Simulation summary

columbite calcium metaniobate was studied in rev-vdW-DF2, where its unit cell dimension a equals 15.006 angstrom, its unit-cell parameter b equals 5.786 angstrom and its c-axis lattice parameter equals 5.226 angstrom. Experimentally, it has a = 14.94, b = 5.73, c = 5.22 Å (single crystal, single-crystal X-ray photographs, on the paper's own axes).
NaCl-type barium telluride was studied in GGA-PBEsol, where its unit cell dimension a equals 6.945 angstrom. Experimentally, it has a = 6.99 Å (rock-salt, 298 K).
rock-salt LaN [Fm-3m] was studied in r²SCANh, where its unit cell dimension a equals 5.300 angstrom. Experiment gives it a = 5.3 Å (NaCl type).
Within r2SCAN meta-GGA, InF3 (indium fluoride) [R-3c, no. 167] is found to have a unit cell dimension a of 5.294 angstrom and a c-axis lattice parameter of 14.604 angstrom. When it is measured, a = 5.419, c = 14.43 Å (VF3 type).
Within vdW-DF-cx, antifluorite sodium sulfide [Fm-3m, no. 225] is found to have a unit cell dimension a of 6.565 angstrom. Measurements on it find a = 6.53 Å (fluorite, X-ray diffraction).
delta-SnAu [P63/mmc, no. 194] was studied in r²SCAN+rVV10, where its unit cell dimension a equals 4.328 angstrom and its c-axis lattice parameter equals 5.573 angstrom. When SnAu (P63/mmc) is measured, a = 4.322, c = 5.523 Å (hP4).
C40 niobium disilicide [P6222, no. 180] was studied in revTPSS, where its unit cell dimension a equals 4.768 angstrom and its c-axis lattice parameter equals 6.576 angstrom. Experiment gives it a = 4.795, c = 6.589 Å (CrSi2 type).
ZnGdCsTe3 [Cmcm, no. 63] was studied in rev-vdW-DF2, where its unit cell dimension a equals 4.417 angstrom, its unit-cell parameter b equals 16.691 angstrom and its c-axis lattice parameter equals 11.706 angstrom. Experiment gives ZnGdCsTe3 (Cmcm) a = 4.416, b = 16.715, c = 11.699 Å (153 K, X-ray diffraction, on the paper's own axes).